Calculated properties

Task: estimate the r²SCAN result for Mg2Zn4SSe5 (space group #8).
Answer: formation energy -1.1 eV/atom

Task: estimate the HSE06 result for Pb2CdZnSe4 (space group #6) (1 GPa).
Answer: calculated band gap 1.7 eV

Task: estimate the r²SCAN result for La6In2C (space group #225) (6 GPa).
Answer: density of states within about 0.2 eV of the Fermi level 0.891 states/eV per atom

Q: What does r²SCAN give for BaAuAl (space group #62)?
A: The formation energy is -0.6 eV/atom.

In experiments on BaTiSe3 (P31c), the band gap is 0.2 eV (lowest absorption edge in polarised infrared transmission).
Q: What does HSE06 give for barium titanium selenide (space group #156)?
A: The calculated band gap is 1.2 eV.

Task: estimate the HSE06 result for Ta4Ir5P5 (space group #82) (2 GPa).
Answer: calculated smallest direct gap 1.779 eV and hole mass (harmonic mean over directions) 1.947 m_e

Task: estimate the rev-vdW-DF2 result for SrMoF6 (space group R-3m).
Answer: density of states within about 0.2 eV of the Fermi level 0.968 states/eV per atom, spin polarisation near the Fermi level 100 % and largest spin moment on one atom 1.706 μB

Task: estimate the PET-OMat-S (machine-learned potential) result for Hf5NbCo4 (space group #123).
Answer: formation energy -0.3 eV/atom

Task: estimate the PBEsol result for MgSnBi2 (space group #123).
Answer: formation energy 0.0 eV/atom

Q: What does r2SCAN-L give for RuCrCoGa (space group #216)?
A: The calculated band gap is 0.0 eV.

In experiments on NbRh (P4/mmm), the volume is 15.38 Å³/atom (diffraction).
Q: What does PET-MAD-S 1.6 (machine-learned potential) give for NbRh (space group #65)?
A: The volume is 16 Å³/atom.

Q: What does PBEsol give for Ta11W (space group #65) (+4.5% isotropic strain within the (001) plane)?
A: The density of states within about 0.4 eV of the Fermi level is 1.240 states/eV per atom, the energy relative to the unstrained cell is 49.36 meV/atom and the mean in-plane stress, positive in tension is 8.450 GPa.

Task: estimate the PBEsol+DMFT result for Co2NiAg3 (space group #156).
Answer: calculated band gap 0.0 eV

Task: estimate the r²SCAN result for TiCoNiCu (space group #47).
Answer: bulk modulus 202 GPa

Task: estimate the mBEEF result for double perovskite strontium ferromolybdate (space group #87) (remark: doubtful: it includes the strain energy of another functional's geometry).
Answer: formation energy -2.6 eV/atom

Q: What does HSE06 give for TiCoNiAl (space group #131)?
A: The density of states within about 0.4 eV of the Fermi level is 0.522 states/eV per atom.

Q: What does HSE06 give for KAlSe2 (space group #140) (+2.4% isotropic strain within the (001) plane)?
A: The onset of strong absorption (10 per μm) is 4.779 eV, the reflectance at 589 nm is 13.53 %, the refractive index at 589 nm is 2.164, the extinction coefficient at 589 nm is 0.000, the refractive index at 193 nm is 2.588 and the extinction coefficient at 193 nm is 1.585.

Q: What does rev-vdW-DF2 give for Ti3HfCN3 (space group #123) (remark: doubtful: it includes the strain energy of another functional's geometry)?
A: The formation energy is -1.8 eV/atom.

Task: estimate the M11-L result for L12 Pt3Ag (space group Pm-3m) (+1.5% uniaxial strain along [111]).
Answer: mean Fermi velocity 4.371 10⁵ m/s

Task: estimate the r²SCAN result for Ta3Nb2Fe (space group #65) (FM ordering).
Answer: lattice constant a 4.548 Å, lattice constant b 13.68 Å, lattice constant c 3.256 Å, density 12.86 g/cm³ and mean distance to the nearest neighbour 2.753 Å

Task: estimate the LDA result for Ca2RuIrO6 (space group #12).
Answer: magnetic moment 0.0 μB/atom

Task: estimate the r²SCAN result for Fe14CoCd (space group #65).
Answer: volume 12 Å³/atom

Task: estimate the PET-OMat-S (machine-learned potential) result for MgCd3SSe3 (space group #156).
Answer: elastic constant C44 14.38 GPa, Poisson's ratio (Hill average) 0.344, longitudinal speed of sound in a polycrystal 3.816 km/s, transverse speed of sound in a polycrystal 1.860 km/s and elastic Debye temperature 204.4 K

Task: estimate the HSE06 result for RhCu7 (space group #225) (-1% isotropic strain within the (001) plane).
Answer: calculated band gap 0.0 eV